Computed values

With r2SCAN+rVV10, we obtain for MnBaC [P4/nmm] an average volume per atom of 20.4 Å^3/atom.

With HSE06 hybrid DFT, we obtain for PdP2 [C2/c] an average volume per atom of 16.7 Å^3/atom.

With HSE06 hybrid DFT, we obtain for ZrSi2O6 [C2/c] an average volume per atom of 12.9 Å^3/atom.

Calculations on GaHg2CuS4 [I-42m] with r2SCAN meta-GGA yield an average volume per atom of 22.1 Å^3/atom.

With r2SCAN meta-GGA, we obtain for NaAlPH [P3m1] an average volume per atom of 17.5 Å^3/atom.

Calculations on Ir4Y3Ge13 [Pm-3n] with r2SCAN meta-GGA yield an average volume per atom of 18.1 Å^3/atom.

With r2SCAN meta-GGA, we obtain for Al8Fe4Y [I4/mmm] an average volume per atom of 14.6 Å^3/atom.

With r2SCAN meta-GGA, we obtain for Al3Mn4Ti2 [I4/mmm] an average volume per atom of 14.7 Å^3/atom.

Calculations on GdPdZn [P-62m] with r2SCAN meta-GGA yield an average volume per atom of 19.9 Å^3/atom.

With r2SCAN meta-GGA, we obtain for MoZr4C4 [I4/m] an average volume per atom of 13.7 Å^3/atom.

With r2SCAN meta-GGA, we obtain for Eu3Si4P6 [P2_1/m] an average volume per atom of 21.7 Å^3/atom.

Calculations on FeLi2RbO3 [Cmcm] with r2SCAN+U yield an average volume per atom of 12.7 Å^3/atom.

Calculations on Fe2VSi [Fm-3m] with r2SCAN meta-GGA yield an average volume per atom of 11.2 Å^3/atom. When it is measured, the volume is 11.15 Å³/atom (diffraction).

Calculations on AgIn3As2S2 [P-4m2] with r2SCAN meta-GGA yield an average volume per atom of 26.5 Å^3/atom.

Calculations on silver chromium diselenide [R3m] with r2SCAN+rVV10 yield an average volume per atom of 20.8 Å^3/atom. In the lab, it shows a volume of 20.66 Å³/atom (4 K, diffraction).

Calculations on MgMn2 [P63/mmc] with r2SCAN meta-GGA yield an average volume per atom of 16.9 Å^3/atom.

Calculations on HfCeSrBaO6 [P-1] with r2SCAN meta-GGA yield an average volume per atom of 15.4 Å^3/atom.

Calculations on Pd7Se4 [P2_12_12] with r2SCAN meta-GGA yield an average volume per atom of 17.6 Å^3/atom.

With r2SCAN meta-GGA, we obtain for Ba2SrP2O8 [R-3m] an average volume per atom of 14.2 Å^3/atom.

With r2SCAN meta-GGA, we obtain for LiC5H3O4N2·H2O [P1] an average volume per atom of 9.7 Å^3/atom. As measured, it has a volume of 9.52 Å³/atom (110 K, diffraction).

Calculations on half-Heusler BiNiMg with r2SCAN meta-GGA yield an average volume per atom of 19.9 Å^3/atom.

Calculations on Pb4AuCs3 [Pmmn] with HSEsol yield an average volume per atom of 43.8 Å^3/atom.

With r2SCAN+rVV10, we obtain for Sb4Se3S3 [Pmc2_1] an average volume per atom of 25.9 Å^3/atom.

With GGA-PBEsol, we obtain for V6SnSi [Pm-3] an average volume per atom of 13.6 Å^3/atom.